{"formula": "Cs4CmO5", "sg": "I4", "xc": "HSE06 hybrid DFT", "calculated band gap [eV]": 0.94}
{"formula": "AgRb2PS4", "sg": "P-1", "xc": "HSE06 hybrid DFT", "calculated band gap [eV]": 3.45, "experiment": "band gap = 2.6 eV (298 K, diffuse reflectance)"}
{"formula": "IrTl3F7", "sg": "Cm", "xc": "HSE06 hybrid DFT", "calculated band gap [eV]": 1.57}
{"formula": "Hg3Sb2Br2", "sg": "P-1", "xc": "HSE06 hybrid DFT", "calculated band gap [eV]": 0.41}
{"formula": "TiHf2N3", "sg": "Immm", "xc": "HSE06 hybrid DFT", "calculated band gap [eV]": 0.00}
{"formula": "ordered Ba0.5Sr0.5PtAs", "sg": "P-3m1", "xc": "r²SCAN+rVV10", "calculated band gap [eV]": 0.00}
{"formula": "VSn2RbF8", "sg": "P-1", "xc": "HSE06 hybrid DFT", "calculated band gap [eV]": 3.26}
{"formula": "WYRa2O6", "sg": "R-3m", "xc": "HSE06 hybrid DFT", "calculated band gap [eV]": 0.90}
{"formula": "OsRbCsF6", "sg": "P312", "xc": "r2SCAN meta-GGA", "calculated band gap [eV]": 0.73}
{"formula": "CrTl2RbBr6", "sg": "R-3", "xc": "HSE06 hybrid DFT", "calculated band gap [eV]": 2.67}
{"formula": "SrCu4F12", "sg": "Im-3", "xc": "HSE06 hybrid DFT", "calculated band gap [eV]": 0.00}
{"formula": "GaCd2SbO6", "sg": "R3", "xc": "HSE06 hybrid DFT", "calculated band gap [eV]": 2.74}